First-principles data

When tetragonal CuZnGaSe₃ in #122 is calculated with r2SCAN+rVV10, the density is 5.53 g/cm³, the energy above competing phases is 4 meV/atom and the cohesive energy is 3.47 eV/atom.
When Ruᵢ in protoenstatite (MgSiO₃) is calculated with the study of a defect (r2SCAN, against HSE06's band edges), the defect's formation energy in mid-gap, under the growth that favours it is 6.02 eV and the mid-gap cost of interstitial Ru from its element is 6.02 eV.
When rhombohedral Ni₂AuSn₄ in #166 is calculated with r2SCAN+rVV10, the elongation of the equilibrium shape is 1.14, the flatness of the equilibrium shape is 1, the share of the equilibrium shape on its main form of face is 31 %, the mean surface energy of the equilibrium shape is 1.131 J/m², the formation energy of a 5 nm particle is -0.038 eV per atom and the sphericity of the equilibrium shape is 0.95.
We ran r2SCAN+rVV10 on RbHg(NO3)Cl2 in P63/mmc and found that its net moment is 0.00 μB/atom.
We ran the RPA on the volume (on r2SCAN's orbitals) on monoclinic Sc₆Se₅S in #12 and found that its volume by the RPA is 19.95 Å³ per atom.
We ran DFT-r2SCAN on tetragonal Ba₈ZrNb₁₉O₃₆ (001) in #123 and found that its surface energy is 1.11 J/m2.
We ran DFT-r2SCAN on monazite-type YPO₄ and found that its bulk modulus is 136 GPa. Experimentally, YPO4 (zircon, I41/amd) has a bulk modulus of 149 GPa (300 K, synchrotron powder XRD).
When NaBiTe2 in R-3m is calculated with DFT-r2SCAN, the density is 6.13 g/cm³, the energy above competing phases is -57 meV/atom and the cohesive energy is 2.62 eV/atom.
When cubic Pa₂Os₆B in #225 is calculated with r2SCAN+rVV10, the calculated band gap is 0.00 eV.
We ran an optimally tuned hybrid (PBE-based, with a spin-orbit correction) on tetragonal AgAlSnS₄ in #82 and found that its calculated excess of the least direct gap over the band gap, by the optimally tuned hybrid is 0.09 eV.
When monoclinic Na₂CN₂ in #12 is calculated with DFT-HSE06, the calculated band gap is 4.56 eV.
We ran G0W0 with spin-orbit coupling on hexagonal Mg₂Sn₃O₈ in #186 and found that its calculated band gap is 4.70 eV.
When neutral V_Mg in α-Mg₂GeO₄ (Mg-rich conditions) is calculated with DFT-r2SCAN, the defect formation energy is 9.74 eV.
We ran DFT-HSE06 on MgNb2O6 in P42/mnm and found that its calculated least direct gap is 3.66 eV, its density is 4.99 g/cm³ and its energy above competing phases is 36 meV/atom. In experiments on MgNb2O6 (Pbcn), the optical gap is 4.2 eV (single crystal, 15 K, optical absorption edge). In experiments on MgNb2O6 (columbite, Pbcn), the density is 5.04 g/cm³.
When rhombohedral Y₂N in #166 is calculated with r2SCAN+D4, the largest atomic moment is 0.13 μB, the magnetisation is 0.00 T, the size of the spin polarisation at Fermi level is 0.00 % and the lead of parallel spins over the best other order is -14 meV per magnetic atom.
We ran DFT-r2SCAN on monoclinic ZrNb₅C₆ in #12 (ISPIN = 1) and found that its density is 7.54 g/cm³, its cohesive energy is 7.66 eV/atom and its states at Fermi level is 0.356 per eV per atom.
When the (0001) surface of Gd2Ni7 in R-3m is calculated with DFT-r2SCAN, the surface energy is 1.56 J/m2.
When tetragonal CeOsPN in #129 is calculated with DFT-r2SCAN, the volume is 16.5 Å³/atom.
We ran DFT-r2SCAN on orthorhombic Y₂MnCo₂ in #64 and found that its energy of formation is -0.06 eV/atom.
When cubic Mg₇NiSc₁₆O₃₂ in #215 is calculated with r2SCAN0, the energy of formation is -3.58 eV/atom.
When rhombohedral Ca₂Pd₆Sb (01-15) in #166 is calculated with DFT-r2SCAN, the surface energy is 1.13 J/m2.
We ran r2SCANh on orthorhombic Ga₁₆Mo₇O₄₂(SO₆) in #69 and found that its energy of formation is -1.92 eV/atom.
We ran r2SCAN+rVV10 on CsK2Sc(PO4)2 in P-3m1 and found that its energy of formation is -2.85 eV/atom.
When thiospinel MgCr₂S₄ is calculated with r2SCAN+rVV10, the density is 3.26 g/cm³, the energy above competing phases is -11 meV/atom and the cohesive energy is 4.34 eV/atom.